Task: estimate the r2SCAN result for the (101) surface of NaFeP (space group P4/nmm) (6.5 Å film).
Answer: magnetic moment 0.40 μB/atom

Task: estimate the OFR2 result for Fe5Ni7 intermetallic (space group Cmmm, No. 65).
Answer: magnetic moment 1.45 μB/atom

Task: estimate the r2SCAN result for cesium manganese vanadium chloride (CsMnVCl6) (space group P312, No. 149).
Answer: magnetic moment 0.78 μB/atom

Q: What does LDA give for the (110) face of TiMnFePt intermetallic (space group F-43m, No. 216) (8.5 Å thick film)?
A: The magnetic moment is 1.04 μB/atom.

Q: What does LDA+U give for manganese palladium oxide (MnPd2O6) (space group P-31m, No. 162)?
A: The magnetic moment is 0.33 μB/atom.

Task: estimate the HISS result for Heusler AlMnRh2(110) (8.4 Å thick film).
Answer: magnetic moment 1.28 μB/atom

Q: What does PBEsol give for a thin film exposing the (001) face of Ir6NiGa5 intermetallic (parent-cubic {110} orientation, thickness of about 13 Å, with replacement of the outermost gallium by cadmium)?
A: The magnetic moment is 0.07 μB/atom.

Q: What does HSE06 give for osmium indium oxide (OsInO4) (space group P2_1/c, No. 14)?
A: The magnetic moment is 0.50 μB/atom.

Task: estimate the r²SCAN+rVV10 result for cesium copper manganese chloride (Cs2CuMnCl6) (space group I4/mmm, No. 139).
Answer: magnetic moment 0.40 μB/atom

Q: What does HSE06 give for the (110) face of HfTa2Mn3 intermetallic (space group P4/mmm, No. 123) (6.5 Å thick film)?
A: The magnetic moment is 0.92 μB/atom.

Task: estimate the r2SCAN result for Mg2FeGa3 (space group P63/mmc).
Answer: magnetic moment 0.32 μB/atom

Q: What does PBEsol give for the (110) face of TaNbMoCr intermetallic (space group F-43m, No. 216) (6.6 Å thick film)?
A: The magnetic moment is 0.24 μB/atom.

Q: What does r2SCAN give for the (11-20) face of ScRu2CoGa4 intermetallic (space group R-3m, No. 166) (4.2 Å thick film)?
A: The magnetic moment is 0.23 μB/atom.

Q: What does LDA give for a sheet of MnGeTe3 (space group R-3) (1 layer)?
A: The magnetic moment is 0.80 μB/atom.

Q: What does PBEsol give for the (110) face of titanium tantalum telluride (TiTa2Te4) (space group C2/m, No. 12) (10.4 Å thick film)?
A: The magnetic moment is 0.10 μB/atom.

Q: What does HSE06 give for manganese palladium platinum oxide (MnPdPtO6) (space group P312, No. 149)?
A: The magnetic moment is 0.33 μB/atom.

Q: What does LDA (VWN) give for L12 Fe3Ge?
A: The magnetic moment is 1.58 μB/atom.
In the lab, it shows a saturation moment per atom of 1.65 μB (cubic).

Task: estimate the LDA result for a thin film exposing the (010) face of MnFe6Al5 intermetallic (parent-cubic {110} orientation, thickness of about 12 Å, with replacement of the outermost aluminum by magnesium).
Answer: magnetic moment 0.69 μB/atom

Task: estimate the PBEsol result for the (110) surface of GdNbO4 (space group C2/c) (4.8 Å film).
Answer: magnetic moment 1.17 μB/atom

Task: estimate the r2SCAN result for Ni5PdAgBi intermetallic (space group Amm2, No. 38).
Answer: magnetic moment 0.26 μB/atom

Task: estimate the TM result for IrCo intermetallic (space group I4_1/amd, No. 141).
Answer: magnetic moment 0.50 μB/atom

Q: What does r2SCAN give for the (100) surface of WCo3 (space group Pmmn) (6.1 Å film)?
A: The magnetic moment is 0.64 μB/atom.

Q: What does HSE06 give for a thin film exposing the (100) face of Pt4In intermetallic (parent-cubic {310} orientation, thickness of about 9 Å, with replacement of the outermost platinum by nickel)?
A: The magnetic moment is 0.27 μB/atom.

Task: estimate the SCAN result for barium cobalt tungsten oxide (Ba2CoWO6) (space group Fm-3m, No. 225).
Answer: magnetic moment 0.30 μB/atom
As measured, Ba2CoWO6 (Fm-3m) has a saturation moment per atom of 0.21 μB (in a saturating field, 1.6 K, pulsed-field magnetization).

Task: estimate the r2SCAN result for N2PU2(11-20) (space group P-3m1, No. 164) (7.5 Å thick film).
Answer: magnetic moment 0.60 μB/atom

Task: estimate the HSE06 result for CMnO3 (space group P2/c, No. 13) (remark: not the ground state).
Answer: magnetic moment 1.00 μB/atom

Task: estimate the TM result for silver manganese oxide (AgMnO2) (space group C2/m, No. 12) (remark: not the ground state).
Answer: magnetic moment 1.00 μB/atom

Q: What does N12 give for Cl2ITi (space group Cmcm, No. 63) (remark: doubtful: the cell's symmetry or starting geometry may have kept it from a lower structure)?
A: The magnetic moment is 0.04 μB/atom.

Q: What does r2SCAN give for a (110) film of Ti3RhPt2 (about 8 Å thick ({110} on the underlying tetragonal axes), with Pd for the outermost Pt) (remark: doubtful)?
A: The magnetic moment is 0.36 μB/atom.

Task: estimate the r2SCAN result for TiWCo6Al4 (space group Pmmm).
Answer: magnetic moment 0.34 μB/atom

Task: estimate the HSE06 result for a (001) film of Y5AuTe4 (about 9 Å thick (on the ordered crystal's own axes), with Gd for the outermost Y).
Answer: magnetic moment 2.51 μB/atom

Task: estimate the PBEsol result for a (001) film of Fe2Co (about 12 Å thick ({110} on the underlying cubic axes), with Mn for the outermost Fe) (remark: doubtful).
Answer: magnetic moment 2.25 μB/atom